Formula; Space group; System; Functional; Result; expt.
geikielite (MgTiO3); R-3; at 7.5 GPa; GGA-PBEsol; "shear modulus (VRH average) 96.49 GPa; Young's modulus E in the Hill approximation 250.6 GPa; C11 370.4 GPa; C12 177.0 GPa; C13 123.6 GPa"; -
B3 beryllium telluride; -; at 2 GPa; LDA; "shear modulus (VRH average) 45.15 GPa; Young's modulus E in the Hill approximation 112.1 GPa; C11 115.9 GPa; C12 50.69 GPa; C44 56.15 GPa"; BeTe (F-43m): C11 = 89 GPa (film, Raman frequencies of folded acoustic phonons)
rhombohedral HgCdSe2; R3m, no. 160; -; Stillinger-Weber (force field); "shear modulus (VRH average) 24.60 GPa; Young's modulus E in the Hill approximation 63.84 GPa; C11 88.22 GPa; C12 36.14 GPa; C13 33.36 GPa; C33 91.07 GPa"; -
antifluorite lithium sulfide; -; +3% biaxial strain in the (110) plane; GGA-PBEsol; "shear modulus (VRH average) 31.01 GPa; Young's modulus E in the Hill approximation 71.84 GPa; strain energy Es 7.402 meV per atom; ⟨σ∥⟩ (tension positive) 2.634 GPa; isotropic Poisson ratio (VRH) 0.158"; -
LiBeSb; P4/nmm; -; PET-OMat-S (machine-learned potential); "shear modulus (VRH average) 18.26 GPa; Young's modulus E in the Hill approximation 47.21 GPa; C11 93.22 GPa; C12 15.72 GPa; C13 19.36 GPa; C33 54.99 GPa"; -
tetragonal PbTiO3; P4mm; at 5 GPa; GGA-PBEsol; "shear modulus (VRH average) 72.78 GPa; Young's modulus E in the Hill approximation 188.2 GPa; C11 315.1 GPa; C12 127.6 GPa; C13 106.8 GPa"; "PbTiO3 (P4mm) at ambient pressure: Young's modulus = 81 GPa (298 K), C11 = 235 GPa (single crystal, Brillouin scattering); PbTiO3 (tetragonal, P4mm) at ambient pressure: C12 = 90 GPa, C13 = 70 GPa"
tetragonal ScAlN2; P-4m2, no. 115; -1% biaxial strain in the (001) plane; GGA-PBEsol; "shear modulus (VRH average) 55.32 GPa; Young's modulus E in the Hill approximation 150.1 GPa; C11 306.9 GPa; C12 63.89 GPa; C13 145.4 GPa"; -
CsCl-type AuZn; -; -; PET-OMAD-S (machine-learned potential); "shear modulus (VRH average) 20.46 GPa; Young's modulus E in the Hill approximation 58.32 GPa; C11 135.3 GPa; C12 127.6 GPa; C44 51.18 GPa; isotropic Poisson ratio (VRH) 0.425"; C11 = 147.4 GPa (single crystal, experiment), C12 = 126.3 GPa (single crystal, ultrasonic pulse echo), C44 = 66.6 GPa (single crystal, 0 K, resonant ultrasound spectroscopy)